Task: estimate the DFT-PBEsol result for BaLaCo2O6 (space group No. 123).
Answer: cell parameter a 3.850 Å, length of lattice vector c 7.566 Å, density 7.257 g/cm3, ⟨dNN⟩ 2.059 Å, smallest first-neighbour distance of barium 2.722 Å and largest Ba–ligand distance in the first coordination shell 2.800 Å
As measured, it has a = 3.9, c = 7.716 Å (X-ray powder diffraction).

Task: estimate the PBE+D3(BJ) result for W2Mo2S5Se3 (space group No. 6) (+1.2% axial strain in the [100] direction).
Answer: cell parameter a 5.600 Å, unit cell dimension b 3.192 Å, length of lattice vector c 12.41 Å, density 7.159 g/cm3, ⟨dNN⟩ 2.436 Å and smallest first-neighbour distance of molybdenum 2.401 Å

Q: What does WC give for ZnGe4S5 (space group I4/mmm) (remark: doubtful: the gap is so narrow that the bands may be crossed or inverted)?
A: The theoretical Eg (direct) is 0.230 eV.

Q: What does DFT-PBEsol give for IrPdGe2 (space group No. 4)?
A: The density is 12.44 g/cm3, the ⟨dNN⟩ is 2.579 Å, the cell parameter a is 4.891 Å, the unit cell dimension b is 4.922 Å, the length of lattice vector c is 4.924 Å and the conventional unit-cell parameter β is 91.69 °.

Q: What does PET-OMAD-S (machine-learned potential) give for Sc2InAl3N6 (space group No. 38) (biaxial ε∥ = -1%, (001) plane)?
A: The elastic strain energy is 2.381 meV per atom and the average in-plane stress (σxx + σyy)/2 (tensile > 0) is -3.754 GPa.

Task: estimate the DFT-PBE result for a sheet of W2NbS5Se (remark: doubtful).
Answer: E_vac − EF 5.53 eV

Q: What does r2SCAN+rVV10 give for monoclinic Ga2S3 (space group Cc)?
A: The hole effective mass mh* harmonically averaged over directions is 0.775 m_0.

Task: estimate the DFT-PBE result for TaNb2P3 (space group No. 139).
Answer: volume per atom 16.3 Å3/atom

Q: What does DFT-PBE give for GeMgSeTe (space group No. 123)?
A: The volume per atom is 24.5 Å3/atom.

Q: What does DFT-PBE give for BaSrAl8 (space group No. 65) (-0.8% axial strain in the [100] direction)?
A: The elastic strain energy is 0.440 meV per atom and the uniaxial stress (+ tensile, − compressive) is -0.751 GPa.

Task: estimate the DFT-PBE result for Li2LaAl (space group Fm-3m).
Answer: volume per atom 21.3 Å3/atom

Q: What does DFT-PBE give for Zr4CN3 (space group No. 221)?
A: The bulk modulus B0 is 244 GPa.

Q: What does DFT-PBE give for Ta4NbN5 (space group Amm2) (-3% biaxial strain in the (001) plane)?
A: The theoretical energy band gap is 0.00 eV.

Q: What does DFT-PBEsol give for Pt3NiSi4 (space group No. 6) (biaxial ε∥ = +1%, (001) plane)?
A: The volume per atom is 14.3 Å3/atom.

Q: What does MACE-MPA-0 (machine-learned potential) give for Si2CO6 (space group No. 21) (remark: without LO-TO splitting)?
A: The highest Γ-point phonon frequency is 1206 1/cm.

Q: What does PBE+D3(BJ) give for gallium(II) sulfide (space group No. 225)?
A: The density of electronic states g(E) within roughly 0.2 eV on either side of the Fermi level is 0.416 states/eV per atom and the Fermi velocity averaged over the Fermi surface is 8.744 10⁵ m/s.

Task: estimate the HSEsol result for GaAl2As2Sb (space group No. 156).
Answer: theoretical energy band gap 0.58 eV

Q: What does DFT (r2SCAN) give for BaSrZrTiO6 (space group Pmm2) (+1.5% biaxial strain in the (001) plane) (remark: doubtful)?
A: The hole effective mass mh* harmonically averaged over directions is 1.425 m_0.

Q: What does DFT-PBE give for Na2Bi2S3Se (space group Imm2)?
A: The volume per atom is 24.8 Å3/atom.

Task: estimate the DFT-PBE result for LaAlSi (space group No. 109) ((001) in-plane biaxial strain of +2%, no out-of-plane cell relaxation) (remark: without LO-TO splitting).
Answer: highest Γ-point phonon frequency 403 1/cm
As measured, unstrained LaAlSi (body-centered tetragonal, LaPtGe-type, I41md) has a highest zone-centre phonon of 422 cm⁻¹ (single crystal, 300 K, polarized Raman spectroscopy).

Q: What does hybrid DFT (HSE06) give for LiAuO (space group I4/mmm) (on the lattice of LiAgO)?
A: The theoretical Eg (direct) is 2.659 eV.

Q: What does DFT (r2SCAN) give for double perovskite Ba2ScNbO6?
A: The cell parameter a is 8.245 Å, the density is 6.027 g/cm3 and the ⟨dNN⟩ is 2.195 Å.
Measurements on it find a = 8.234 Å (X-ray powder diffraction).

Q: What does DFT (LDA) give for CoAg (space group No. 187) (-3.6% axial strain in the [11-20] direction)?
A: The density of electronic states g(E) within roughly 0.2 eV on either side of the Fermi level is 1.310 states/eV per atom, the Fermi velocity averaged over the Fermi surface is 2.637 10⁵ m/s, the degree of spin polarisation around EF is -75.98 %, the maximum site-projected spin moment is 1.614 Bohr magnetons, the elastic strain energy is 11.46 meV per atom and the uniaxial stress (+ tensile, − compressive) is -8.473 GPa.

Task: estimate the DFT-PBEsol result for Zr6Co7Al16 (space group Fm-3m) (-1% uniaxial strain along [001]).
Answer: density 5.442 g/cm3, ⟨dNN⟩ 2.509 Å, smallest first-neighbour distance of zirconium 2.802 Å, largest Zr–ligand distance in the first coordination shell 3.356 Å and mean transverse normal strain 0.436 %